{"formula": "monoclinic TiPt2NiSi4", "sg": "Pm, monoclinic", "case": "(010) in-plane biaxial strain of +2%", "xc": "LDA", "density of states within about 0.2 eV of the Fermi level [states/eV per atom]": 0.622}
{"formula": "orthorhombic ordered Hf0.25Ti0.75O2", "sg": "Cmmm, orthorhombic", "case": "(010) in-plane biaxial strain of -1.5%", "xc": "GGA-PBEsol", "longest distance from O to its first shell of neighbours [Å]": 2.062, "strain normal to the (010) plane [%]": 0.505}
{"formula": "trigonal Co2NiSi6", "sg": "P-3m1, trigonal", "xc": "MS2", "remark": "doubtful: it includes the strain energy of another functional's geometry", "energy of formation [eV per atom]": -0.30}
{"formula": "monoclinic PtPdSi2", "sg": "P2_1/m, monoclinic", "case": "(010) in-plane biaxial strain of -3%", "xc": "optB88-vdW", "volume [Å³ per atom]": 15.0}
{"formula": "rhombohedral BaCdF4", "sg": "R-3m, rhombohedral", "xc": "GGA-PBEsol", "remark": "doubtful", "hole mass (harmonic mean over directions) [m_e]": 4.953}
{"formula": "MoSeTe", "sg": "Pm", "case": "+1.6% biaxial strain in the (001) plane", "xc": "rev-vdW-DF2", "lattice constant a [Å]": 6.004, "lattice constant b [Å]": 3.472, "lattice constant c [Å]": 13.56, "density [g/cm³]": 7.111, "mean distance to the nearest neighbour [Å]": 2.615, "shortest distance from Se to its first shell of neighbours [Å]": 2.548}
{"formula": "trigonal ordered Zr0.5Ti0.5SSe", "sg": "P3m1, trigonal", "case": "-4.5% (0001) biaxial strain, out-of-plane dimension fixed", "xc": "MACE-MPA-0+D3(BJ) (machine-learned potential)", "energy relative to the unstrained cell [meV/atom]": 48.93, "mean in-plane stress, positive in tension [GPa]": -8.829}
{"formula": "tetragonal HfSnSi2O8", "sg": "I-4m2, tetragonal", "case": "(001) in-plane biaxial strain of -3.6%", "xc": "GGA-PBE", "strain normal to the (001) plane [%]": 2.665}
{"formula": "AlB7P8", "sg": "P-6m2", "xc": "PBE+D3(BJ)", "energy of formation [eV per atom]": 0.14}
{"formula": "Ni5Ga3", "sg": "Cmmm", "xc": "GGA-PBEsol", "density of states within about 0.2 eV of the Fermi level [states/eV per atom]": 0.471}
{"formula": "scheelite-type potassium tetraoxotechnetate(VII)", "xc": "r²SCAN", "volume [Å³ per atom]": 16.8, "measured": "volume = 16.99 Å³/atom (diffraction)"}
{"formula": "monoclinic Zn6S2Se3Te", "sg": "Cm, monoclinic", "case": "-2.4% strain applied along the [010] axis", "xc": "GGA-PBEsol", "energy relative to the unstrained cell [meV/atom]": 3.478, "uniaxial stress, positive in tension [GPa]": -2.055}
{"formula": "monoclinic Cs2Li4Fe2O5", "sg": "P2_1/c, monoclinic", "xc": "PBE+U", "lattice constant a [Å]": 7.243, "lattice constant b [Å]": 6.644, "lattice constant c [Å]": 11.32, "β of the conventional cell [°]": 123.3}
{"formula": "NiCoPtAl3", "sg": "P4mm", "xc": "GGA-PBE", "energy of formation [eV per atom]": -0.70}
{"formula": "RuCo2NiSi8", "sg": "Pmmm", "case": "+2.4% shear strain between [010] and [100]", "xc": "GGA-PBEsol", "mean distance to the nearest neighbour [Å]": 2.309, "shortest distance from Ni to its first shell of neighbours [Å]": 2.319, "longest distance from Ni to its first shell of neighbours [Å]": 2.349}
{"formula": "orthorhombic CaZn4Cu", "sg": "Cmmm, orthorhombic", "case": "+1.5% (001) biaxial strain, out-of-plane dimension fixed", "xc": "PET-MAD-S 1.6 (machine-learned potential)", "energy relative to the unstrained cell [meV/atom]": 3.462, "mean in-plane stress, positive in tension [GPa]": 2.163}
{"formula": "monoclinic MgPbCl2Br2", "sg": "Cm, monoclinic", "xc": "LDA", "remark": "doubtful", "mean electron mass [electron masses]": 0.95}
{"formula": "orthorhombic LiMnRhO4", "sg": "Imma, orthorhombic", "case": "-1% strain applied along the [100] axis", "xc": "PBE+U", "net moment [μB per atom]": 0.43}
{"formula": "Be2Si", "sg": "Fm-3m", "xc": "r²SCAN", "volume [Å³ per atom]": 12.3}
{"formula": "hexagonal MoSSe", "sg": "P-6m2, hexagonal", "case": "(0001) in-plane biaxial strain of +1%", "xc": "MACE-MPA-0+D3(BJ) (machine-learned potential)", "remark": "without LO-TO splitting", "top optical phonon [cm⁻¹]": 462, "measured": "MoSSe (Janus 2H-type monolayer, P3m1): highest zone-centre phonon = 444 cm⁻¹ (monolayer, 10 K, Raman)"}
{"formula": "HfOS", "sg": "P213", "case": "+0.75% biaxial strain in the (001) plane", "xc": "GGA-PBEsol", "volume [Å³ per atom]": 15.0}
{"formula": "B1 indium mononitride", "xc": "LDA", "bulk modulus [GPa]": 181, "measured": "bulk modulus = 170 GPa"}
{"formula": "cubic Lu6AuCd", "sg": "Pm-3, cubic", "case": "under 2 GPa", "xc": "PET-OMat-S (machine-learned potential)", "volume [Å³ per atom]": 25.1}
{"formula": "tetragonal NaCa2Nb3O10", "sg": "P4/mmm, tetragonal", "xc": "r²SCAN", "energy of formation [eV per atom]": -2.94}
{"formula": "rhombohedral ordered Si0.5Ge0.5", "sg": "R-3m, rhombohedral", "case": "-2% strain applied along the [11-20] axis", "xc": "Tersoff (force field)", "energy relative to the unstrained cell [meV/atom]": 3.859, "uniaxial stress, positive in tension [GPa]": -2.871}
{"formula": "orthorhombic ordered Ta0.5Nb0.5Sb", "sg": "Imm2, orthorhombic", "xc": "GGA-PBEsol", "energy of formation [eV per atom]": -0.13}
{"formula": "trigonal ordered Sn0.5Si0.5O2", "sg": "P-3m1, trigonal", "xc": "GGA-PBE", "theoretical band gap [eV]": 1.57}
{"formula": "orthorhombic Ir2NiCuAl4", "sg": "Cmmm, orthorhombic", "case": "+2.4% [010] uniaxial strain, lateral dimensions fixed", "xc": "GGA-PBE", "density of states within about 0.2 eV of the Fermi level [states/eV per atom]": 0.344, "energy relative to the unstrained cell [meV/atom]": 4.843, "uniaxial stress, positive in tension [GPa]": 4.648}
{"formula": "rhombohedral KBiO2", "sg": "R-3m, rhombohedral", "xc": "MACE-MPA-0 (machine-learned potential)", "volume [Å³ per atom]": 18.2, "measured": "KBiO2 (C2/c): volume = 18.92 Å³/atom (diffraction)"}
{"formula": "orthorhombic HfZr2Nb2C2N3", "sg": "Imm2, orthorhombic", "xc": "GGA-PBEsol", "lattice constant a [Å]": 3.192, "lattice constant b [Å]": 4.503, "lattice constant c [Å]": 15.97, "density [g/cm³]": 8.866, "mean distance to the nearest neighbour [Å]": 2.227, "shortest distance from C to its first shell of neighbours [Å]": 2.180}
{"formula": "cubic double perovskite barium iron molybdenum oxide", "case": "under 3 GPa", "xc": "GGA-PBE", "theoretical band gap [eV]": 0.00}
{"formula": "alpha-trilithium nitride", "case": "-1% strain applied along the [0001] axis", "xc": "GGA-PBEsol", "mean transverse strain [%]": 0.045}